tetragonal Cu1 Ge2 Ir1 Sr1 in I-4m2
functional: DFT-HSE06
computed E_gap: 0.00 eV

CrHfAs2 in P-3m1, +2% biaxial strain in the (0001) plane
functional: HSEsol
computed E_gap: 0.00 eV

In3GaP2Sb2 in C2, +3% biaxial strain in the (100) plane
functional: MN15
remark: doubtful: the run may have ended in a false, metastable or unconverged electronic or spin state
computed E_gap: 0.27 eV

tetragonal Ag1 Ba1 La1 O4 in I4mm
functional: DFT-HSE06
computed E_gap: 0.00 eV

monoclinic Mg1 P4 in P21/c, P = 7.5 GPa
functional: DFT-HSE06
computed E_gap: 0.90 eV

InGaBr6 in C2
functional: RS-DDH+SOC
computed E_gap: 4.37 eV

CdTiO3 in Pnma
functional: DFT-r2SCAN
computed E_gap: 2.61 eV
experiment: band gap 2.8 eV (powder, diffuse reflectance)

tetragonal ordered Cs0.5K0.5NaSe in P4mm, keeping the CsKNa2S2 lattice
functional: DFT-HSE06
computed E_gap: 3.18 eV

rhombohedral As1 Au1 Si1 in R3m, +3% strain along the [11-20] axis, no transverse cell relaxation
functional: DD-RSH-CAM
computed E_gap: 1.14 eV

InAl6N7 in R3m, +1% uniaxial strain along [0001]
functional: rev-vdW-DF2
computed E_gap: 1.28 eV

SnCoGe in F-43m
functional: r2SCAN+rVV10
computed E_gap: 0.00 eV

monoclinic H8 Mg2 Pd1 Pt1 in C2/m
functional: DFT-HSE06
computed E_gap: 0.00 eV

monoclinic Pd1 Pt1 S4 in P2/m
functional: r2SCAN+rVV10
computed E_gap: 0.00 eV

rhombohedral ordered Ge0.5Sn0.5S0.75Se0.25 in R3m, shear strain of +3.38% between the [1-100] and [0001] directions
functional: rev-vdW-DF2
computed E_gap: 0.17 eV

tetragonal Hg1 I4 Li2 in I-42m, P = 0.5 GPa
functional: DFT-HSE06
computed E_gap: 3.05 eV

rhombohedral Ge1 Na1 P1 in R3m
functional: DFT-HSE06
computed E_gap: 1.15 eV

orthorhombic Ag1 Hf1 Zr2 in Cmmm
functional: DFT-HSE06
computed E_gap: 0.00 eV

AgTlGeF6 in P312, -1.5% biaxial strain in the (0001) plane
functional: DFT-HSE06
computed E_gap: 5.01 eV

orthorhombic C1 Lu3 in Immm
functional: DFT-HSE06
computed E_gap: 0.00 eV

monoclinic Pb1 S2 Se2 Zn3 in Pm
functional: DFT-PBEsol
computed E_gap: 0.92 eV

trigonal Ba1 Na2 O2 in P-3m1
functional: B3PW91
computed E_gap: 4.58 eV

orthorhombic ordered Hf0.5Zr0.5Pd in Pmmm
functional: DFT-HSE06
computed E_gap: 0.00 eV

chalcopyrite CdGeP2 in I-42d
functional: DFT-HSE06
computed E_gap: 1.68 eV
experiment: band gap 1.72 eV

orthorhombic Br1 H3 Si1 in Cmc21, P = 2 GPa
functional: HSE06+D3
computed E_gap: 5.80 eV